First-principles data

Compound & Space group & Case & Theory & Remark & Highest phonon wavenumber at q = 0 (without LO–TO splitting) [cm^-1] & experiment \\
\hline
CdZnSe$_{2}$ & Pmn2$_{1}$, no. 31 & - & DFT-PBEsol & without LO-TO splitting & 213 & - \\
NiAg$_{2}$In$_{4}$ & R-3m, no. 166 & - & SevenNet-0 (machine-learned potential) & without LO-TO splitting & 174 & - \\
Cd2Zn2S3Te & R3m & - & PET-OMAD-S+D3(BJ) (machine-learned potential) & without LO-TO splitting & 341 & - \\
B$_{2}$NP & Pmn2$_{1}$, no. 31 & - & DFT-PBEsol & without LO-TO splitting & 996 & - \\
TaMoSi$_{4}$C$_{6}$ & P3m1, no. 156 & - & DFT (r2SCAN) & without LO-TO splitting & 814 & - \\
Ti2Pd2NiCuZn2 & P-4m2 & - & DFT-PBEsol & without LO-TO splitting & 254 & - \\
Mo2SSeTe2 & Pm & on the lattice of Ti2SSeTe2 & rVV10 & without LO-TO splitting & 357 & - \\
VS$_{2}$ & R3m, no. 160 & -3.6% uniaxial strain parallel to [1-100] & rVV10 & without LO-TO splitting & 404 & unstrained VS2 (P-3m1): highest zone-centre phonon 390 cm⁻¹ (powder, 5 K, far-infrared absorption in a CsI pellet) \\
BeInAlTeSe3 & P1 & at 6 GPa & DFT (r2SCAN) & without LO-TO splitting & 514 & - \\
anti-ThCr2Si2-type Gd$_{2}$BiO$_{2}$ & - & under biaxial strain of +2% in the (001) plane & CHGNet 0.3.0 (machine-learned potential) & without LO-TO splitting & 420 & - \\
Zr2SSeTe2 & P3m1 & - & DFT (LDA) & without LO-TO splitting & 294 & - \\
MgZnS$_{2}$ & P3m1, no. 156 & pressure: 4 GPa & DFT-PBEsol & without LO-TO splitting & 393 & - \\
ZrTiAg & I4mm & +1% uniaxial strain along [100] & DFT (r2SCAN) & without LO-TO splitting & 251 & - \\
BaAg$_{2}$Si$_{2}$ & I4/mmm, no. 139 & under biaxial strain of +2% in the (110) plane & PET-OMat-S (machine-learned potential) & without LO-TO splitting & 325 & - \\
Ba$_{3}$Sc$_{2}$Cu$_{2}$O$_{5}$S$_{2}$ & I4/mmm, no. 139 & -1.5% uniaxial strain parallel to [001] & DFT-PBEsol & without LO-TO splitting & 719 & - \\
MnCo & Pmma & +1% biaxial strain in the (001) plane & DFT (r2SCAN) & without LO-TO splitting & 304 & - \\